## tetragonal manganese diantimonide (I4/mcm, tetragonal)
HISS results
density of states N(E) averaged over approximately EF ± 0.2 eV: 0.399 states/eV per atom
largest atomic spin magnetic moment: 4.483 Bohr magnetons
experimental value: MnSb2 (Pnnm): ordered moment = 2.7 μB (for Mn, 4 K, powder neutron diffraction)

## monoclinic NbCdI4 (C2/m, monoclinic)
LDA results
density of states N(E) averaged over approximately EF ± 0.2 eV: 0.678 states/eV per atom

## Sn3Si7 (I-4m2), at 1 GPa
r2SCAN results
density of states N(E) averaged over approximately EF ± 0.2 eV: 0.117 states/eV per atom

## MnAu2 (I4/mmm)
HSE06 results
density of states N(E) averaged over approximately EF ± 0.2 eV: 0.307 states/eV per atom
spin polarization near the Fermi level: -20.38 %
largest atomic spin magnetic moment: 4.421 Bohr magnetons
experimental value: ordered moment = 3 μB (CaC2 type, for Mn)

## cubic Au7Sn (Fm-3m, cubic), in the unit cell of Pt7Sn
r²SCAN-L results
density of states N(E) averaged over approximately EF ± 0.2 eV: 0.285 states/eV per atom

## hexagonal Si2CGe (P6_3mc, hexagonal), -2.25% biaxial (0001) strain at constant perpendicular cell length
HSE06 results
density of states N(E) averaged over approximately EF ± 0.2 eV: 0.147 states/eV per atom

## rhombohedral MgSc2Se (R-3m, rhombohedral)
vdW-DF3-opt1 results
density of states N(E) averaged over approximately EF ± 0.2 eV: 0.735 states/eV per atom
mean magnitude of the group velocity on the Fermi surface: 2.858 10⁵ m/s

## rhombohedral Hf2Cr3Mn (R-3m, rhombohedral)
PBEsol results
density of states N(E) averaged over approximately EF ± 0.2 eV: 0.691 states/eV per atom

## hexagonal CrC2 (P6/mmm, hexagonal)
SCAN results
remark: not the ground state
density of states N(E) averaged over approximately EF ± 0.2 eV: 0.318 states/eV per atom
mean magnitude of the group velocity on the Fermi surface: 4.561 10⁵ m/s
spin polarization near the Fermi level: -26.59 %
largest atomic spin magnetic moment: 2.435 Bohr magnetons

## Au2Te2Se (C2/m)
AM05 results
density of states N(E) averaged over approximately EF ± 0.2 eV: 0.477 states/eV per atom

## hexagonal HfTi2B6 (P6/mmm, hexagonal)
OFR2 results
density of states N(E) averaged over approximately EF ± 0.2 eV: 0.137 states/eV per atom

## trigonal Si3C (P-3m1, trigonal), +1% [11-20] uniaxial strain
r2SCAN results
density of states N(E) averaged over approximately EF ± 0.2 eV: 0.148 states/eV per atom
energy relative to the unstrained structure: 0.687 meV atom⁻¹
uniaxial stress σ (positive in tension): 1.683 GPa

## MgLaZn2In (I-4m2)
WC results
density of states N(E) averaged over approximately EF ± 0.2 eV: 0.602 states/eV per atom

## tetragonal InAlSi2 (P4/mmm, tetragonal)
LDA results
density of states N(E) averaged over approximately EF ± 0.2 eV: 0.452 states/eV per atom
mean magnitude of the group velocity on the Fermi surface: 9.876 10⁵ m/s

## tetragonal Ag3ZnIn2 (P4/mmm, tetragonal), in the unit cell of Mg3ZnIn2
rMS-RPBEl results
density of states N(E) averaged over approximately EF ± 0.2 eV: 0.326 states/eV per atom

## rhombohedral Lu2AsBi (R-3m, rhombohedral), in the unit cell of La2AsBi
HSE06 results
density of states N(E) averaged over approximately EF ± 0.2 eV: 0.067 states/eV per atom

## orthorhombic Ni5AuSn2 (Amm2, orthorhombic)
optB88-vdW results
density of states N(E) averaged over approximately EF ± 0.2 eV: 0.614 states/eV per atom

## HfZn3 (Pm-3m)
HSE06 results
density of states N(E) averaged over approximately EF ± 0.2 eV: 0.510 states/eV per atom
mean magnitude of the group velocity on the Fermi surface: 5.803 10⁵ m/s
Voigt–Reuss–Hill shear modulus: 34.31 GPa
aggregate Young's modulus Y (VRH): 92.52 GPa
second-order elastic constant C11: 112.4 GPa
second-order elastic constant C12: 96.45 GPa

## Cu2Co2PtNi (P4/mmm), +1% biaxial strain in the (001) plane
r2SCAN results
density of states N(E) averaged over approximately EF ± 0.2 eV: 0.724 states/eV per atom
spin polarization near the Fermi level: -52.91 %
largest atomic spin magnetic moment: 2.058 Bohr magnetons
energy relative to the unstrained structure: 1.768 meV atom⁻¹
average of the two in-plane principal stresses (tension taken as positive): 2.119 GPa

## cubic RhSi2 (Fm-3m, cubic)
LDA results
density of states N(E) averaged over approximately EF ± 0.2 eV: 0.318 states/eV per atom
mean magnitude of the group velocity on the Fermi surface: 8.465 10⁵ m/s

## orthorhombic WRu2Ag (Cmcm, orthorhombic)
LDA results
density of states N(E) averaged over approximately EF ± 0.2 eV: 1.032 states/eV per atom

## tetragonal TaRhPt2 (P4/mmm, tetragonal)
TM results
density of states N(E) averaged over approximately EF ± 0.2 eV: 0.269 states/eV per atom
mean magnitude of the group velocity on the Fermi surface: 3.536 10⁵ m/s

## orthorhombic RhIn2 (Cmc2_1, orthorhombic), +3% [001] uniaxial strain
PBEsol results
density of states N(E) averaged over approximately EF ± 0.2 eV: 0.401 states/eV per atom
energy relative to the unstrained structure: 3.095 meV atom⁻¹
uniaxial stress σ (positive in tension): 1.566 GPa

## hexagonal Cr2AlB (P6_3/mmc, hexagonal), +0.8% [11-20] uniaxial strain
r2SCAN results
density of states N(E) averaged over approximately EF ± 0.2 eV: 0.784 states/eV per atom
energy relative to the unstrained structure: 0.489 meV atom⁻¹
uniaxial stress σ (positive in tension): 1.998 GPa

## Sc3Se2S2 (C2/m)
N12 results
density of states N(E) averaged over approximately EF ± 0.2 eV: 0.289 states/eV per atom

## rhombohedral Ca2PtGaO6 (R-3, rhombohedral)
LDA results
density of states N(E) averaged over approximately EF ± 0.2 eV: 0.507 states/eV per atom

## tetragonal LaCo2Al2B (P4/mmm, tetragonal)
optB88-vdW results
density of states N(E) averaged over approximately EF ± 0.2 eV: 0.629 states/eV per atom
spin polarization near the Fermi level: 9.10 %
largest atomic spin magnetic moment: 0.510 Bohr magnetons

## trigonal Ag3AuSn2 (P-3m1, trigonal)
HISS results
density of states N(E) averaged over approximately EF ± 0.2 eV: 0.266 states/eV per atom

## L12 TaRh3, -2.4% [110] uniaxial strain
PBEsol results
density of states N(E) averaged over approximately EF ± 0.2 eV: 0.516 states/eV per atom
mean magnitude of the group velocity on the Fermi surface: 5.406 10⁵ m/s
energy relative to the unstrained structure: 12.86 meV atom⁻¹
uniaxial stress σ (positive in tension): -12.24 GPa

## tetragonal Zr2As (I4/mmm, tetragonal), -2% [001] uniaxial strain
LAK results
density of states N(E) averaged over approximately EF ± 0.2 eV: 0.585 states/eV per atom

## LuAlSi2 (P-3m1)
HSE06 results
remark: doubtful
density of states N(E) averaged over approximately EF ± 0.2 eV: 0.252 states/eV per atom

## orthorhombic FeCd2 (Cmcm, orthorhombic)
HSE06 results
density of states N(E) averaged over approximately EF ± 0.2 eV: 0.349 states/eV per atom
spin polarization near the Fermi level: -23.59 %
largest atomic spin magnetic moment: 3.168 Bohr magnetons